We ran GGA-PBEsol on LiReSbBi [I4/mmm] and found that its mean density of states in a window of roughly ±0.2 eV centred on EF is 0.731 states/eV per atom and its degree of spin polarisation around EF is 3.74 %.
When ordered Mg0.25Zn0.75S [Pm-3m] (at 7.5 gigapascals) is calculated with GGA-PBEsol, the mean atomic volume is 15.1 Å^3/atom.
We ran GGA-PBE on ordered Mg0.5Zn0.5O [P3m1] and found that its mean atomic volume is 12.3 Å^3/atom.
When Fe3Se4 [C2/m] is calculated with r²SCAN, the magnetic moment per atom is 0.62 μB per atom. Experiment gives it a saturation moment per atom of 0.1286 μB (powder, experimental value quoted from Lambert-Andron 1969).
When a 2D sheet of ordered In0.5Ga0.5Te is calculated with optB88-vdW (remark: doubtful), the electron affinity is 4.09 eV.
We ran GGA-PBEsol on calcite-type AlBO3 (remark: without LO-TO splitting) and found that its ω_max(Γ) is 1250 cm⁻¹.
When Cd2ZnCl6 [C2/m] ((010) in-plane biaxial strain of -0.8%) is calculated with GLLB-SC, the calculated VBM–CBM gap is 6.01 eV.
When AlSb (+1.5% axial strain in the [001] direction) is calculated with SevenNet-0 (machine-learned potential), the energy difference ΔE with respect to the unstrained lattice is 0.840 meV per atom and the uniaxial stress (+ tensile, − compressive) is 0.603 GPa.
We ran PET-OMAD-S (machine-learned potential) on Sn2GeN4 [P2_1/m] and found that its mean atomic volume is 15.2 Å^3/atom.
We ran GGA-PBEsol on ordered Cd0.25Zn0.75S [P3m1] and found that its calculated VBM–CBM gap is 1.40 eV. In the lab, Cd0.25Zn0.75S (alloy, P63mc) shows a band gap of 3.2 eV (film, optical absorption).
When Ba3Al2Si2 [Immm] (+1% biaxial strain in the (001) plane) is calculated with r²SCAN, the mean density of states in a window of roughly ±0.2 eV centred on EF is 0.381 states/eV per atom, the energy difference ΔE with respect to the unstrained lattice is 1.371 meV per atom and the half-trace of the in-plane stress tensor (compression negative) is 0.784 GPa.
We ran GGA-PBEsol on TiNbAs2Cl2 [P2/m] and found that its calculated VBM–CBM gap is 0.00 eV.
When AuHgPb8 [C222] ((010) in-plane biaxial strain of +1.5%) is calculated with vdW-DF-cx (remark: doubtful), the DOS at EF is 0.456 states/eV per atom.
When AgIn [C2/m] is calculated with GGA-PBEsol, the mean atomic volume is 20.2 Å^3/atom.
When HgLi5 [P-6m2] is calculated with r²SCAN, the mean atomic volume is 20.7 Å^3/atom.
We ran GW (G0W0@PBE) on Ge3SiO8 [P2/m] (+2.4% biaxial strain in the (010) plane) and found that its calculated VBM–CBM gap is 4.00 eV.